crystal; symmetry; theory; remark; volume per atom [Å³ per atom]; lab value
monoclinic V4Rh; C2/m; r2SCAN; -; 13; -
Ag2HgSI2; Cmc21; HSE06; -; 33; volume = 30.60 Å³/atom (diffraction)
orthorhombic Ca2HFBrCl; I212121; rVV10; -; 19; -
monoclinic Hf2Se3; P21/m; r2SCAN+D3(BJ); -; 23; -
orthorhombic Hf4Zr2GaBi2; Amm2; MS1; doubtful: the cell isn't fully relaxed; 22; -
HfSe2; R-3m; HSE06+D3(BJ); -; 24; -
orthorhombic Sc3HfZr2Ru3Ir3; Imm2; PBEsol; -; 17; -
cubic HfFeRhAl; F-43m; PBEsol; -; 14; -